First-principles data

At the AM05 level, TiNbCu6 (Pmm2, #25) shows a volume per atom of 12.5 Å^3/atom.
At the SevenNet-0 (machine-learned potential) level, Zr3CrN4 (Pm-3m, #221) shows a volume per atom of 11.6 Å^3/atom.
According to PBEsol, PbGeSTe (R3m) has a volume per atom of 26.0 Å^3/atom.
Measurements on Ba4Sb2O (I4/mmm) find a volume of 33.55 Å³/atom (diffraction). According to PET-OMat-S+D3(BJ) (machine-learned potential), anti-Ruddlesden-Popper Ba4Sb2O (I4/mmm) has a volume per atom of 36.1 Å^3/atom.